Simulation summary

At the optB86b-vdW level, HfPtS4 in P2/m, no. 10 (biaxial ε∥ = +2%, (100) plane) shows a mean atomic volume of 21 A^3/atom. Measurements on unstrained HgSe (F-43m) find a volume of 27.98 Å³/atom (diffraction). According to PBE+D3(BJ), cinnabar-type HgSe (biaxial ε∥ = -0.5%, (0001) plane) has a mean atomic volume of 26 A^3/atom. As measured, HfO2 (P21/c) has a volume of 11.53 Å³/atom (diffraction). At the PET-OMAD-S (machine-learned potential) level, monoclinic HfO2 in P21/c shows a mean atomic volume of 11 A^3/atom. At the PBE level, monoclinic Li2ZrO3 in C2/c, no. 15 (biaxial ε∥ = +1%, (001) plane) shows a mean atomic volume of 11 A^3/atom. At the PBEsol level, Nb2CN in P3m1, no. 156 shows a mean atomic volume of 13 A^3/atom. According to rVV10, GeSb2S4 in R3m, no. 160 has a mean atomic volume of 24 A^3/atom. According to PBE, Tm3Cr7Si2 in P63/mmc has a mean atomic volume of 15 A^3/atom. At the PBEsol level, NiPt in R-3m, no. 166 shows a mean atomic volume of 13 A^3/atom.